Calculated properties

Compound, Symmetry, System, Method, Remark, Result, experiment
Hf2NiGa, "P4/mmm, no. 123", -, DFT-r2SCAN, -, theoretical Eg 0.00 eV, -
CaGeSeO6, "P312, no. 149", -, SOGGA11, doubtful: it includes the strain energy of another functional's geometry, enthalpy of formation -1.32 eV/atom, -
Be2CdZnO4, "P3m1, no. 156", -, DFT-r2SCAN, doubtful, directional harmonic mean hole mass ⟨1/mh*⟩⁻¹ 1.094 m_0, -
ZnPSe, "Pmn21, no. 31", -, revTPSS, doubtful: it includes the strain energy of another functional's geometry, enthalpy of formation -0.08 eV/atom, -
BaIn2TeSe3, C2, -2% biaxial strain in the (100) plane, DFT-PBEsol, -, volume per atom 31.0 Å³/atom, -
Ni5Al4Si, "P4/mmm, no. 123", -, DFT-r2SCAN, -, enthalpy of formation -0.62 eV/atom, -
SbInSe2, "Cm, no. 8", -, BEEF-vdW, -, average electron effective mass 0.33 m_0, -
A-type Y2O3, P-3m1, -, PET-OMat-S (machine-learned potential), -, volume per atom 13.7 Å³/atom, Y2O3 (Ia-3): volume = 14.89 Å³/atom (diffraction)
Au5In, C2/m, -, PET-OMat-S (machine-learned potential), -, softest optical mode frequency at q = 0 (negative if unstable) 41.51 cm^-1, -
Sn4TiS4Se6, P3m1, at 2 GPa, rVV10, -, volume per atom 23.6 Å³/atom, -
Ti6CoSe2, "P-62m, no. 189", -, DFT-HSE06, -, theoretical Eg 0.00 eV, -
CaLaAl2Si2, "P-3m1, no. 164", -, TM, -, volume per atom 21.9 Å³/atom, -
Ce3Tl3Se2STe3, "Cm, no. 8", -, DFT-PBEsol, -, largest atomic spin magnetic moment 0.912 μB, -
Lu3YO6, "P3m1, no. 156", at the lattice parameters of La3YO6, DFT-PBEsol, -, theoretical Eg 3.02 eV, -
TiNb2Mn3, "P4/mmm, no. 123", "+1% [100] uniaxial strain, lateral dimensions fixed", PBEsol+DMFT, -, largest persistent d-electron local moment in the paramagnet 0.258 μB; largest instantaneous d-shell magnetic moment 1.894 μB; QP mass enhancement 1.357, -
Ti2NiAu, "P4mm, no. 99", -, HSEsol, -, Debye temperature from elastic constants 365.4 K, -
Mg2Ag2Ga2SeS5, P1, -, optPBE-vdW, doubtful, directional harmonic mean hole mass ⟨1/mh*⟩⁻¹ 1.158 m_0, -
FrBiN2, Fd-3m, -, LDA+SOC, without LO-TO splitting, highest optical phonon frequency at Γ 797 cm^-1, -
CaTaN2, "R-3m, no. 166", -, SG4, -, "electronic density of states near the Fermi level (within about 0.2 eV) 0.314 states/eV per atom; mean Fermi speed 6.073 10⁵ m/s; directionally averaged bare plasma frequency 5.453 eV; Drude plasma frequency for light polarized in the basal plane 6.005 eV; bare c-axis plasma frequency ωp,c 4.135 eV; mean ρ0 × λ over crystal directions 11.29 10⁻¹⁶ Ω m²", -
Bi2Se2IBr, Pm, -, r2SCAN+D4, -, average electron effective mass 0.27 m_0, -
V2GaC, P63/mmc, +3% biaxial strain in the (0001) plane, DFT-r2SCAN, doubtful, softest optical mode frequency at q = 0 (negative if unstable) 99.86 cm^-1, -
BeZn2CdTe4, "P-42m, no. 111", -, PET-OMat-S (machine-learned potential), -, volume per atom 29.3 Å³/atom, -
dehydroxylated pyrophyllite (Al2Si4O11), P-1, -, sX-LDA, -, theoretical min. direct gap 5.787 eV, -
GeSi3, P-6m2, on the lattice of SnSi3, DFT-PBEsol, without LO-TO splitting, highest optical phonon frequency at Γ 434 cm^-1, "Si0.75Ge0.25 (diamond-type random alloy, Fd-3m): highest zone-centre phonon = 502 cm⁻¹ (film, 300 K, Raman scattering)"